Computed values

In the lab, SO3 (P21/c) shows a = 6.2, b = 4.06, c = 9.31 Å (X-ray diffraction, on the paper's own axes).
Q: What does r2SCAN+rVV10 give for sulfur trioxide in P2_1/c?
A: The unit-cell parameter a is 6.056 Å, the b lattice parameter is 4.031 Å and the cell length c is 8.864 Å.